First-principles data

PBE+rVV10L predicts that CrHf2N3 (P-3m1, no. 164) (biaxially strained by +3% in the (0001) plane) has a calculated energy band gap of 0.00 eV.

AM05 predicts that TaN (P-62m) has a DOS within ~0.2 eV of EF of 0.096 states/eV per atom.

HSE06 hybrid DFT predicts that 4H-SnS2 (P6_3mc, no. 186) (biaxially strained by -1.6% in the (0001) plane) has a calculated direct band gap of 2.287 eV. In experiments on unstrained SnS2 (P-3m1), the smallest direct gap is 2.88 eV (optical measurement).

mBJ predicts that θ-Al2O3 (under uniaxial strain of +1% in the [001] direction) has a calculated energy band gap of 6.46 eV. In experiments on unstrained Al2O3 (θ, C2/m), the band gap is 7.4 eV.

r2SCAN meta-GGA predicts that Cu2NF (P-4m2, no. 115) (P = 15 GPa) has a ΔV/V0 of -10.31 %.

DFT (PBE) predicts that CaCN2 (R-3m, no. 166) (sheared by +3% between the [0001] and [1-100] axes) has a hole conductivity effective mass (directional harmonic mean) of 0.880 m_e, a strain energy Es of 0.409 meV per atom and a stress in shear of 0.300 GPa.

SevenNet-0 (machine-learned potential) gives Al2LuLaO6 (P-3m1, no. 164) a mean atomic volume of 12.5 Å³ per atom.

DFT-LDA gives an isolated sheet of BAs an EA of 4.38 eV.

PET-OMat-S (machine-learned potential) predicts that Pd4MnMgLi2 (R-3m, no. 166) (biaxially strained by -2.4% in the (0001) plane) has a strain energy Es of 10.00 meV per atom and an average in-plane stress (σxx + σyy)/2 (tensile > 0) of -4.705 GPa.

r2SCAN meta-GGA predicts that ordered KCl0.75Br0.25 (R-3m, no. 166) has a calculated energy band gap of 5.23 eV.

r2SCAN meta-GGA predicts that HfCr2N3 (I4/mmm) (remark: doubtful: it includes the strain energy of another functional's geometry) has a ΔHf of -1.21 eV per atom.

DFT (PBEsol) gives In3Sc2Y3N8 (Cm, no. 8) (biaxially strained by +3% in the (010) plane) a calculated energy band gap of 0.94 eV.